With HSE06+D3, we obtain for SrBiSe2F in P4/nmm a computed lowest direct band-gap energy E<sub>dir</sub> of 0.961 eV.
Calculations on a neutral Lu vacancy in Lu2AlNbO7 in Cm (33-atom cell, from the pure elements) with mBEEF (remark: doubtful: it includes the strain energy of another functional's geometry) yield a defect formation enthalpy ΔH<sub>f</sub> of 13.36 eV.
With TM, we obtain for substitutional Sb on the S site in galena (lead sulfide) (12.5% Sb doping) a computed energy gap between occupied and unoccupied states of 0.000 eV.
Calculations on the (001) surface of RuBiO4 in P21/c (7.3 Å film) with HSE06 (remark: doubtful) yield a computed bandgap of 0.31 eV.
Calculations on Cu2TiF6 in P-31m with HSE06 yield a photon energy at which the absorption coefficient reaches 10 μm⁻¹ of 2.496 eV, a R(589 nm) of 11.48 %, a n at 589 nm of 2.025, an extinction coefficient at 589 nm of 0.000, a n at 193 nm of 1.569 and an extinction coefficient at 193 nm of 0.042.
Calculations on neutral H at an interstitial site in ruthenium silver bismuth oxide (RuAgBi<sub>2</sub>O<sub>6</sub>) in No. 146 (30-atom simulation cell) with r2SCAN yield a cell spin magnetic moment of 8 Bohr magnetons and a largest atomic spin magnetic moment of 1.590 Bohr magnetons.
Calculations on C4 Si1 Ti1 W2 in No. 156 with r2SCAN yield an a-axis length of 3.203 angstrom and a unit-cell edge length c of 11.01 angstrom.
Calculations on a neutral vacant Ge site (next to 2 Ge, 2 Mo and 4 Pt) in molybdenum platinum germanide (MoPt<sub>2</sub>Ge<sub>3</sub>) in No. 26 (24-atom simulation cell) with r2SCAN yield a mean density of states in a window of roughly ±0.4 eV centred on E<sub>F</sub> of 0.349 states/eV per atom.
Calculations on the (100) surface plane of MnAl<sub>3</sub> intermetallic in No. 136 (15.5 Å thick) with PBEsol yield a γ<sub>surf</sub> of 1.88 J m-2.
With LDA, we obtain for HfTiO<sub>4</sub> (hafnium titanate) in No. 109 a formation energy per atom of -3.68 eV atom⁻¹. In the lab, HfTiO4 (orthorhombic alpha-PbO2 type, disordered, Pbcn) shows a formation enthalpy of -2034 kJ/mol (powder, 298 K, oxide-melt solution calorimetry with tabulated oxide enthalpies).
With PBEsol+D3, we obtain for substitutional P on the S site (site 3 of 3) in barium mercury sulfide (Ba<sub>2</sub>HgS<sub>3</sub>) in No. 62 (8.33% P doping) a cell spin magnetic moment of 1 Bohr magnetons and a largest atomic spin magnetic moment of 0.258 Bohr magnetons.
With PBEsol, we obtain for a neutral vacant O site (4-fold site) in YbCrO<sub>3</sub> (ytterbium chromite) in No. 62 (40-atom simulation cell, with respect to the elemental phases) a defect formation enthalpy ΔH<sub>f</sub> of 5.74 eV.
With r2SCAN, we obtain for Br2 Ca1 H2 O2 Pb1 in No. 8 an a-axis length of 11.49 angstrom, a b-axis lattice constant of 3.938 angstrom, a unit-cell edge length c of 7.366 angstrom, a mass density of 4.986 g/cc, an average nearest-neighbor distance ⟨d<sub>NN</sub>⟩ of 1.771 angstrom and a β angle of the conventional unit cell of 118.2 °.
With r2SCAN+D3(BJ), we obtain for substitutional Cl on the Se site in Mo1 Nb1 S3 Se1 in No. 1 (substitution level 1/6) a mean density of states in a window of roughly ±0.4 eV centred on E<sub>F</sub> of 0.451 states/eV per atom.
Calculations on substitutional Zn on the Al site in L21 VNi<sub>2</sub>Al (substitution level 1/8) with PBEsol yield a mean density of states in a window of roughly ±0.4 eV centred on E<sub>F</sub> of 1.057 states/eV per atom.
With LDA, we obtain for substitutional Pb on the Mo site in Nb<sub>2</sub>MoRu intermetallic in No. 225 (substitution level 1/8) (remark: doubtful: it includes the strain energy of another functional's geometry) a substitutional energy of 2.37 eV.